Computed values

ordered In0.2Al0.8P (R3m, No. 160), -3% [0001] uniaxial strain / DFT (PBE) (remark: without LO-TO splitting) / maximum zone-center phonon frequency (no LO-TO splitting) 471 1/cm
Pb2TiVS6 (Pmm2) / r2SCAN meta-GGA / total magnetic moment per atom 0.1 μB per atom
PbSe (P63/mmc) / GW (G₀W₀@LDA) / calculated lowest direct bandgap 1.413 eV; vs experiment: PbSe (rocksalt, Fm-3m): smallest direct gap 0.29 eV (300 K, direct)
MgMn2Se3 (Cmcm, No. 63), +3% equibiaxial strain in (001), other strain components zero / PET-OMat-S (machine-learned potential) / energy difference ΔE with respect to the unstrained lattice 14.85 meV atom⁻¹ / avg. in-plane stress (+ = tension) 3.843 GPa
rutile manganese(IV) oxide / DFT (PBEsol) / a-axis lattice constant 4.371 Å / unit cell dimension c 2.829 Å / density ρ 5.343 g/cc / mean nearest-neighbour distance 1.865 Å / minimum first-shell distance around O 1.865 Å / d_max from O to its first coordination shell 1.875 Å; vs experiment: a = 4.395, c = 2.86 Å (pyrolusite, synthetic, from nitrate, X-ray diffraction), density 5.026 g/cm³ (rutile)
defect antifluorite Li6CoO4 / DFT (PBE) / density ρ 2.731 g/cc / mean nearest-neighbour distance 1.938 Å / a-axis lattice constant 6.549 Å / unit cell dimension c 4.667 Å / mean distance d_avg of the 4 nearest atoms from the Co site 1.993 Å; vs experiment: a = 6.536, c = 4.654 Å
MnFe2Pd4Co5 (Pmm2, No. 25) / SevenNet-l3i5 (machine-learned potential) / lowest zone-centre optic mode frequency (negative when imaginary) 28.08 1/cm
SnPt2Se6 (P-3m1, No. 164), -0.8% [1-100] uniaxial strain / PBE+D3(BJ) / a-axis lattice constant 3.777 Å / unit cell dimension c 15.66 Å / density ρ 8.391 g/cc / mean nearest-neighbour distance 2.588 Å / minimum first-shell distance around Pt 2.520 Å / d_max from Pt to its first coordination shell 2.535 Å
rutile (titanium(IV) oxide), under biaxial strain of -1% in the (001) plane / HSE06 hybrid DFT / calculated band gap E_g 3.4 eV; vs experiment: unstrained TiO2 (rutile, P42/mnm): band gap 3.03 eV (direct forbidden)
SrBeTiPb2 (P4/nmm, No. 129), under biaxial strain of +0.75% in the (001) plane / DFT (PBEsol) (remark: doubtful) / total magnetic moment per atom 0.3 μB per atom
NaMgAs (P4/nmm), -0.75% uniaxial strain along [001] / DFT (PBE) / mean lateral strain ε_lat 0.181 %
TaNbCSi (R3m, No. 160) / DFT (PBE) / DOS near E_F (about ±0.2 eV) 0.669 states/eV per atom / average Fermi velocity 4.812 10⁵ m/s
rock-salt sodium iodide / PBE0@PBE / calculated band gap E_g 5.4 eV; vs experiment: band gap 5.9 eV (300 K, Tl-activated scintillator)
iron monoselenide (F-43m, No. 216) / rev-vdW-DF2 (remark: not the ground state) / total magnetic moment per atom 0.3 μB per atom
NaLiS2 (P3m1), +1.5% biaxial strain in the (0001) plane / HSE06@PBE / calculated band gap E_g 2.3 eV
ordered Zr0.5Ti0.5Si (P21/m, No. 11), under biaxial strain of -3% in the (100) plane / DFT (PBE) / calculated band gap E_g 0.0 eV
MnNiF4 (Cmmm, No. 65), under biaxial strain of +1% in the (001) plane / PET-OMat-S (machine-learned potential) / energy difference ΔE with respect to the unstrained lattice 1.117 meV atom⁻¹ / avg. in-plane stress (+ = tension) 1.385 GPa
ZnPbCl6, freestanding sheet / DFT (PBEsol) (remark: doubtful) / direction-averaged hole mass m_h (harmonic mean) 2.748 m₀
ZnBi2SnO6 (R3) / DFT (PBEsol) / a-axis lattice constant 5.712 Å / unit cell dimension c 14.21 Å / density ρ 8.662 g/cc / mean nearest-neighbour distance 2.093 Å / minimum first-shell distance around O 2.034 Å / d_max from O to its first coordination shell 2.477 Å
NbMoN2 (P-6m2, No. 187), at 2.5 GPa / MACE-MPA-0 (machine-learned potential) / V/N 10 Å³ per atom
L12 ZnPt3 (Pm-3m), on the lattice of NiPt3 / WC / DOS near E_F (about ±0.4 eV) 0.759 states/eV per atom
Mo6BC3 (Amm2) / DFT (PBEsol) / DOS near E_F (about ±0.2 eV) 0.563 states/eV per atom
LaSi2TaO8 (I-4m2, No. 119) / revPBE / formation energy -2.8 eV/atom
AgAu2 (Cmcm), +1% biaxial strain in the (001) plane, other dimensions held / DFT (PBE) / mean nearest-neighbour distance 2.939 Å / minimum first-shell distance around Ag 2.945 Å / d_max from Ag to its first coordination shell 2.960 Å
ordered W0.5Mo0.5N (P3m1, No. 156), under biaxial strain of -4.5% in the (0001) plane / PET-MAD-S 1.6 (machine-learned potential) / energy difference ΔE with respect to the unstrained lattice 31.11 meV atom⁻¹ / avg. in-plane stress (+ = tension) -10.88 GPa
InGaO3 (R-3, No. 148) / SevenNet-l3i5+D3(BJ) (machine-learned potential) / V/N 11 Å³ per atom; vs experiment: InGaO3 (P63/mmc): volume 11.42 Å³/atom (diffraction)
TlGaTi2S6 (Pmm2, No. 25), under biaxial strain of +1.6% in the (001) plane / DFT (PBEsol) (remark: doubtful) / V/N 23 Å³ per atom
FeNiB2 (Pmc21, No. 26), [001], [010] shear strain component = +2.25% / r2SCAN meta-GGA (remark: doubtful) / DOS near E_F (about ±0.2 eV) 0.161 states/eV per atom
ScB2As3 (P-3m1, No. 164), at the lattice parameters of AlB2As3 / PBE+D3(BJ) / DOS near E_F (about ±0.4 eV) 0.533 states/eV per atom
MgCdGeSiO6 (R3, No. 146) / r2SCAN meta-GGA / calculated band gap E_g 3.8 eV
YIn3N4 (C2/m) / DFT-LDA / calculated band gap E_g 0.2 eV
YSc2Al3N6 (C2/m, No. 12) / DFT (PBEsol) (remark: doubtful) / V/N 11 Å³ per atom